Relaxed structures from a DFT study of interstitial Fe in AlSb (F-43m); neutral

They can include metastable forms, forms that only their symmetry keeps from distorting, and reference structures, such as a clean host or a free molecule. Many lattices were held, and may come from another functional.

A supercell with the defect (32 Al, 1 Fe and 32 Sb atoms, net moment 2 μB), relaxed in r2SCAN:
65
Lattice="0 12.3673 0 -12.3673 0 0 0 0 12.3673" pbc="T T T"
Al -3.091 3.103 0.011
Al -6.189 6.179 -0.001
Al -0.009 6.185 0.01
Al -9.267 9.277 0.008
Al -3.086 9.282 0.001
Al -6.185 12.358 0.007
Sb -4.638 1.545 1.544
Sb -7.747 4.623 1.527
Sb -10.821 7.73 1.546
Sb -4.637 7.73 1.544
Sb -1.529 10.84 1.53
Sb -10.821 1.55 1.563
Sb -1.554 4.649 1.557
Sb -7.722 10.813 1.555
Al -3.087 0.001 3.087
Al -6.193 3.089 3.082
Al -0.009 3.102 3.093
Al -9.276 6.178 3.086
Al -3.101 6.189 3.101
Al -6.177 9.269 3.099
Al -0.001 9.281 3.086
Al -9.268 12.359 3.091
Sb -7.731 1.546 4.638
Sb -1.545 1.546 4.638
Sb -10.821 4.638 4.639
Sb -4.638 4.625 4.635
Sb -7.732 7.728 4.638
Sb -1.543 7.729 4.638
Sb -10.821 10.821 4.638
Sb -4.638 10.825 4.638
Al -6.189 0 6.19
Al -9.268 3.1 6.185
Al -3.084 3.09 6.192
Al -6.175 6.186 6.174
Al 0 6.178 6.19
Al -9.274 9.281 6.189
Al -3.1 9.268 6.177
Al -0.01 12.356 6.183
Sb -10.825 1.543 7.713
Sb -4.637 1.545 7.731
Sb -7.721 4.646 7.721
Sb -1.53 4.623 7.749
Sb -10.821 7.73 7.73
Sb -4.639 7.728 7.732
Sb -7.746 10.838 7.747
Sb -1.555 10.812 7.72
Al -9.301 0.022 9.297
Al -12.344 3.071 9.299
Al -6.184 3.101 9.266
Al -9.266 6.184 9.267
Al -3.087 6.179 9.277
Al -6.189 9.281 9.275
Al -0.01 9.275 9.266
Al -3.089 12.36 9.269
Fe -10.822 1.549 10.821
Sb -7.715 1.544 10.819
Sb -1.561 1.549 10.824
Sb -4.638 4.637 10.822
Sb -10.821 4.657 10.823
Sb -7.729 7.731 10.821
Sb -1.546 7.73 10.822
Sb -10.823 10.805 10.821
Sb -4.637 10.822 10.821
Al -12.343 0.025 12.346
Al -9.298 3.07 12.343

A supercell with the defect (108 Al, 1 Fe and 108 Sb atoms, net moment 2 μB), relaxed in r2SCAN:
217
Lattice="0 18.5509 0 -18.5509 0 0 0 0 18.5509" pbc="T T T"
Al -6.183 0.001 -0.001
Al -9.276 3.091 -0.001
Al -3.091 3.102 0.01
Al -6.185 6.183 0
Al -0.01 6.183 0.01
Al -15.46 9.275 -0.001
Al -9.278 9.273 0.001
Al -3.091 9.277 0
Al -12.367 12.366 0
Al -6.181 12.37 0.001
Al 0.001 12.368 -0.001
Al -15.449 15.46 0.01
Al -9.274 15.46 0
Al -12.368 18.541 0.01
Sb -10.822 1.545 1.546
Sb -4.638 1.547 1.546
Sb -13.932 4.619 1.527
Sb -7.731 4.638 1.546
Sb -17.006 7.729 1.546
Sb -10.828 7.723 1.543
Sb -4.64 7.732 1.545
Sb -13.913 10.82 1.546
Sb -7.73 10.821 1.545
Sb -1.546 10.823 1.546
Sb -17.004 13.913 1.546
Sb -10.819 13.911 1.545
Sb -4.632 13.919 1.543
Sb -7.728 17.005 1.546
Sb -1.527 17.024 1.527
Sb -17.005 1.546 1.563
Sb -1.556 4.647 1.556
Sb -13.904 16.995 1.556
Al -9.274 0 3.091
Al -3.083 0.002 3.083
Al -12.375 3.09 3.083
Al -6.185 3.092 3.091
Al -0.01 3.102 3.091
Al -15.461 6.176 3.083
Al -9.278 6.183 3.091
Al -3.1 6.192 3.1
Al -12.368 9.273 3.091
Al -6.185 9.277 3.092
Al 0 9.277 3.091
Al -15.459 12.366 3.091
Al -9.274 12.366 3.092
Al -3.091 12.37 3.091
Al -18.549 15.468 3.083
Al -12.359 15.451 3.1
Al -6.181 15.46 3.091
Al -15.449 18.541 3.091
Sb -13.914 1.545 4.638
Sb -7.73 1.546 4.638
Sb -1.546 1.547 4.638
Sb -17.006 4.637 4.638
Sb -10.828 4.635 4.632
Sb -4.64 4.637 4.64
Sb -13.916 7.723 4.632
Sb -7.731 7.729 4.637
Sb -1.545 7.732 4.64
Sb -17.005 10.821 4.638
Sb -10.822 10.82 4.637
Sb -4.637 10.822 4.637
Sb -13.914 13.911 4.64
Sb -7.729 13.914 4.637
Sb -1.543 13.919 4.632
Sb -17.004 17.005 4.638
Sb -10.819 17.006 4.64
Sb -4.632 17.008 4.632
Al -12.367 0 6.185
Al -6.181 -0.001 6.181
Al 0.001 0.001 6.183
Al -15.46 3.091 6.183
Al -9.278 3.093 6.181
Al -3.091 3.092 6.185
Al -12.368 6.183 6.181
Al -6.185 6.184 6.185
Al 0 6.183 6.185
Al -15.458 9.273 6.181
Al -9.275 9.275 6.183
Al -3.092 9.277 6.185
Al -12.367 12.366 6.185
Al -6.183 12.368 6.183
Al -0.001 12.37 6.181
Al -15.459 15.46 6.185
Al -9.274 15.459 6.185
Al -3.091 15.46 6.181
Sb -17.005 1.546 7.73
Sb -10.821 1.546 7.73
Sb -4.638 1.546 7.73
Sb -13.913 4.638 7.728
Sb -7.73 4.637 7.73
Sb -1.546 4.638 7.731
Sb -17.005 7.73 7.73
Sb -10.822 7.729 7.729
Sb -4.637 7.729 7.731
Sb -13.914 10.821 7.73
Sb -7.73 10.821 7.73
Sb -1.545 10.821 7.73
Sb -17.005 13.913 7.73
Sb -10.822 13.914 7.731
Sb -4.637 13.914 7.729
Sb -13.913 17.005 7.731
Sb -7.73 17.006 7.73
Sb -1.546 17.005 7.728
Al -15.46 0.001 9.276
Al -9.278 -0.001 9.278
Al -3.091 0 9.274
Al -12.367 3.092 9.274
Al -6.181 3.093 9.278
Al 0.001 3.091 9.276
Al -15.459 6.183 9.274
Al -9.274 6.184 9.274
Al -3.091 6.183 9.278
Al -12.367 9.277 9.274
Al -6.183 9.275 9.275
Al -0.001 9.273 9.278
Al -15.458 12.37 9.278
Al -9.275 12.368 9.275
Al -3.092 12.366 9.274
Al -12.368 15.46 9.278
Al -6.185 15.459 9.274
Al 0 15.46 9.274
Sb -13.914 1.547 10.822
Sb -7.73 1.546 10.821
Sb -1.546 1.545 10.822
Sb -17.004 4.637 10.822
Sb -10.819 4.637 10.82
Sb -4.632 4.635 10.828
Sb -13.914 7.732 10.82
Sb -7.729 7.729 10.822
Sb -1.543 7.723 10.828
Sb -17.005 10.821 10.821
Sb -10.822 10.822 10.822
Sb -4.637 10.82 10.822
Sb -13.916 13.919 10.828
Sb -7.731 13.914 10.822
Sb -1.545 13.911 10.82
Sb -17.006 17.005 10.822
Sb -10.828 17.008 10.828
Sb -4.64 17.006 10.82
Al -12.375 0.002 12.375
Al -6.185 0 12.367
Al -15.449 3.102 12.368
Al -9.274 3.092 12.367
Al -3.083 3.09 12.375
Al -18.549 6.176 12.375
Al -12.359 6.192 12.359
Al -6.181 6.183 12.368
Al -15.459 9.277 12.367
Al -9.274 9.277 12.367
Al -3.091 9.273 12.368
Al -12.368 12.37 12.368
Al -6.185 12.366 12.367
Al 0 12.366 12.367
Al -15.461 15.468 12.375
Al -9.278 15.46 12.368
Al -3.1 15.451 12.359
Al -0.01 18.541 12.368
Sb -17.005 1.546 13.896
Sb -10.822 1.547 13.914
Sb -4.638 1.545 13.914
Sb -13.904 4.647 13.904
Sb -7.728 4.638 13.914
Sb -1.527 4.619 13.932
Sb -17.004 7.729 13.914
Sb -10.819 7.732 13.914
Sb -4.632 7.723 13.916
Sb -13.913 10.823 13.914
Sb -7.73 10.821 13.914
Sb -1.546 10.82 13.914
Sb -17.006 13.913 13.914
Sb -10.828 13.919 13.916
Sb -4.64 13.911 13.914
Sb -13.932 17.024 13.932
Sb -7.731 17.005 13.914
Sb -1.556 16.995 13.904
Al -12.368 3.102 15.449
Al -15.449 6.183 15.449
Al -0.01 15.46 15.449
Al -3.091 18.541 15.449
Al -15.483 0.024 15.483
Al -9.276 0.001 15.46
Al -18.527 3.068 15.483
Al -6.183 3.091 15.46
Al -9.274 6.183 15.459
Al -3.083 6.176 15.461
Al -12.367 9.277 15.459
Al -6.181 9.273 15.458
Al 0.001 9.275 15.46
Al -15.46 12.368 15.46
Al -9.278 12.37 15.458
Al -3.091 12.366 15.459
Al -12.375 15.468 15.461
Al -6.185 15.46 15.459
Fe -17.005 1.546 17.005
Sb -13.896 1.546 17.005
Sb -7.73 1.546 17.005
Sb -1.563 1.546 17.005
Sb -10.822 4.637 17.004
Sb -4.638 4.637 17.006
Sb -17.005 4.655 17.005
Sb -13.914 7.729 17.004
Sb -7.73 7.73 17.005
Sb -1.546 7.729 17.006
Sb -17.005 10.821 17.005
Sb -10.821 10.821 17.005
Sb -4.638 10.821 17.005
Sb -13.914 13.913 17.006
Sb -7.73 13.913 17.005
Sb -1.546 13.913 17.004
Sb -17.005 16.988 17.005
Sb -10.822 17.005 17.006
Sb -4.638 17.005 17.004
Al -18.527 0.024 18.527
Al -15.483 3.068 18.527
Al -12.375 6.176 18.549
Al -3.083 15.468 18.549

A supercell with the defect (32 Al, 1 Fe and 32 Sb atoms, net moment 2 μB), relaxed in HSE06 with r2SCAN's correction to the forces for the k-mesh:
65
Lattice="0 12.3073 0 -12.3073 0 0 0 0 12.3073" pbc="T T T"
Al -3.074 3.084 0.007
Al -0.007 6.151 0.007
Al -9.223 9.233 0.007
Al -6.156 12.301 0.007
Sb -10.769 1.538 1.55
Sb -4.615 1.538 1.536
Sb -7.702 4.605 1.529
Sb -1.545 4.622 1.545
Sb -10.769 7.692 1.536
Sb -4.615 7.692 1.534
Sb -7.686 10.762 1.545
Sb -1.529 10.779 1.529
Al -3.073 0.003 3.073
Al -6.157 3.075 3.073
Al -0.007 3.084 3.074
Al -9.233 6.15 3.073
Al -3.082 6.159 3.082
Al -12.305 9.235 3.073
Al -6.148 9.225 3.082
Al -9.223 12.301 3.074
Sb -7.694 1.538 4.615
Sb -1.536 1.538 4.615
Sb -10.769 4.613 4.615
Sb -4.615 4.61 4.615
Sb -7.697 7.692 4.615
Sb -1.534 7.692 4.615
Sb -10.769 10.771 4.615
Sb -4.615 10.773 4.615
Al -6.148 6.159 6.148
Al -3.082 9.225 6.148
Al -6.157 0.003 6.157
Al -9.223 3.084 6.156
Al -3.073 3.075 6.157
Al -12.305 6.15 6.157
Al -9.233 9.235 6.157
Al -0.007 12.301 6.156
Sb -10.769 1.538 7.681
Sb -4.615 1.538 7.694
Sb -7.686 4.622 7.686
Sb -1.529 4.605 7.702
Sb -10.769 7.692 7.694
Sb -4.615 7.692 7.697
Sb -7.702 10.779 7.702
Sb -1.545 10.762 7.686
Al -9.242 0.012 9.242
Al -12.295 3.065 9.242
Al -6.156 3.084 9.223
Al -3.073 6.15 9.233
Al -9.223 6.151 9.223
Al -6.157 9.235 9.233
Al -0.007 9.233 9.223
Al -3.074 12.301 9.223
Fe -10.769 1.538 10.769
Sb -7.681 1.538 10.769
Sb -1.55 1.538 10.769
Sb -10.769 4.626 10.769
Sb -4.615 4.613 10.769
Sb -7.694 7.692 10.769
Sb -1.536 7.692 10.769
Sb -10.769 10.757 10.769
Sb -4.615 10.771 10.769
Al -12.295 0.012 12.295
Al -9.242 3.065 12.295
Al -6.157 6.15 12.305
Al -3.073 9.235 12.305

A supercell with the defect (32 Al, 1 Fe and 32 Sb atoms, net moment 2 μB), relaxed in PBEsol with r2SCAN's correction to the forces for the k-mesh:
65
Lattice="0 12.3379 0 -12.3379 0 0 0 0 12.3379" pbc="T T T"
Al -3.075 3.091 0.006
Al -0.006 6.16 0.006
Al -9.247 9.263 0.006
Al -6.178 12.332 0.006
Sb -10.796 1.542 1.537
Sb -4.627 1.542 1.534
Sb -7.727 4.611 1.527
Sb -10.796 7.711 1.534
Sb -4.627 7.711 1.533
Sb -1.527 10.811 1.527
Sb -1.553 4.638 1.553
Sb -7.7 10.785 1.553
Al -3.078 0.004 3.078
Al -6.175 3.081 3.078
Al -0.006 3.091 3.075
Al -9.257 6.162 3.078
Al -3.093 6.178 3.093
Al -6.16 9.244 3.093
Al -12.334 9.26 3.078
Al -9.247 12.332 3.075
Sb -7.719 1.542 4.627
Sb -1.534 1.542 4.627
Sb -10.796 4.619 4.627
Sb -4.627 4.618 4.627
Sb -7.72 7.711 4.627
Sb -1.533 7.711 4.627
Sb -10.796 10.804 4.627
Sb -4.627 10.805 4.627
Al -6.175 0.004 6.175
Al -9.247 3.091 6.178
Al -3.078 3.081 6.175
Al -12.334 6.162 6.175
Al -6.16 6.178 6.16
Al -3.093 9.244 6.16
Al -9.257 9.26 6.175
Al -0.006 12.332 6.178
Sb -10.796 1.542 7.717
Sb -4.627 1.542 7.719
Sb -7.7 4.638 7.7
Sb -1.527 4.611 7.727
Sb -10.796 7.711 7.719
Sb -4.627 7.711 7.72
Sb -7.727 10.811 7.727
Sb -1.553 10.785 7.7
Al -6.178 3.091 9.247
Al -9.247 6.16 9.247
Al -0.006 9.263 9.247
Al -3.075 12.332 9.247
Al -9.273 0.02 9.273
Al -12.318 3.065 9.273
Al -3.078 6.162 9.257
Al -6.175 9.26 9.257
Fe -10.796 1.542 10.796
Sb -7.717 1.542 10.796
Sb -1.537 1.542 10.796
Sb -10.796 4.621 10.796
Sb -4.627 4.619 10.796
Sb -7.719 7.711 10.796
Sb -1.534 7.711 10.796
Sb -10.796 10.801 10.796
Sb -4.627 10.804 10.796
Al -12.318 0.02 12.318
Al -9.273 3.065 12.318
Al -6.175 6.162 12.334
Al -3.078 9.26 12.334
